Calculated properties

With PBE+D3(BJ), we obtain for BaBi2Mg2 (P-3m1) (-3% biaxial strain in the (0001) plane) a calculated band gap of 0.49 eV. Calculations on CdZnSnO4 (Imma) (-1.5% uniaxial strain along [100]) with HSE06@PBE yield a calculated band gap of 2.07 eV. With r2SCAN, we obtain for Ni3Sb2Sn2 (C2/m) (-1% biaxial strain in the (001) plane) a calculated band gap of 0.00 eV. Calculations on an isolated sheet of ordered Hf0.75Zr0.25Se2 with r2SCAN yield a calculated band gap of 0.91 eV. With PBEsol+D3(BJ), we obtain for ordered GaP0.2As0.8 (Cm) a calculated band gap of 0.79 eV. Experimentally, GaP0.2As0.8 (alloy, F-43m) has a band gap of 1.67 eV (polycrystal, 1e+17 carriers per cm³, 300 K, direct, electroreflectance). With B3PW91, we obtain for ordered AlP0.5As0.5 (P3m1) a calculated band gap of 2.83 eV. Calculations on Suzuki phase F8Li6Mg (+2% biaxial strain in the (110) plane, other dimensions held) with PBEsol yield a calculated band gap of 8.09 eV. Calculations on CuIn (P3m1) with LDA yield a calculated band gap of 0.00 eV. Calculations on TiO2 (I41/amd) (on the lattice of HfO2) with HSE06 yield a calculated band gap of 3.14 eV. In experiments on unstrained TiO2 (phase not stated), the band gap is 3.2 eV (bulk). With HSE06, we obtain for Al2GaN4Y (P-42m) a calculated band gap of 3.11 eV. Calculations on ZnSiN2 (zinc silicon nitride) (R3m) with HSE06@PBE yield a calculated band gap of 2.03 eV. With LDA, we obtain for rhombohedral lithium niobate (R3c) (-1.5% uniaxial strain along [11-20]) a calculated band gap of 3.38 eV. As measured, unstrained LiNbO3 (R3c) has a band gap of 3.76 eV (powder, diffuse reflectance).